Computed values

According to PET-OMat-S (machine-learned potential), LaNiRuSn2 in P4/nmm has a Hill-averaged shear modulus G_H of 31.43 GPa, a VRH Young's modulus of 85.16 GPa, a stiffness matrix element C11 of 148.1 GPa, a stiffness matrix element C12 of 71.02 GPa, a stiffness matrix element C13 of 77.58 GPa and a stiffness matrix element C33 of 132.3 GPa.

At the HSE06+D3 level, α-Sb2Te3 (+1.2% shear strain between [11-20] and [1-100]) shows an average nearest-neighbor distance of 3.009 Å, a min. Te–1NN distance of 2.975 Å and a longest Te–neighbour distance in the first coordination sphere of 3.150 Å.

At the DFT (LDA) level, Cu2HgGeTe4 in Aem2 (remark: doubtful: it includes the strain energy of another functional's geometry) shows an energy difference ΔE with respect to the I-42m ordered configuration of 48.95 meV atom⁻¹.

At the DD-r2SCANH level, Rb2SiH6 in Fm-3m, No. 225 (on the lattice of Cs2SiH6) shows a calculated direct gap E_g,dir of 4.821 eV.

According to HSE06+BSE, RbSbF4 in C2, No. 5 (on the lattice of CsSbF4) has a lowest direct exciton binding energy of 1.955 eV, an energy of the lowest optically active exciton of 3.849 eV and a refractive index n at 589 nm with electron-hole interaction of 1.662.

According to mBEEF, ZrNbSi2Bi2 in P4mm, No. 99 (+2.4% uniaxial strain along [001]) has a cell volume per atom of 20.2 Å³ per atom.

According to DFT-PBEsol, chalcopyrite LiInS2 has a calculated VBM–CBM gap of 2.16 eV. As measured, LiInS2 (Pna21) has a band gap of 3.56 eV (295 K, optical transmittance).

At the r2SCAN+SOC level, K2ZrTaN6 in P4/mmm, No. 123 (P4/mmm order with 67% unlike pairs) shows a cell volume per atom of 15.0 Å³ per atom.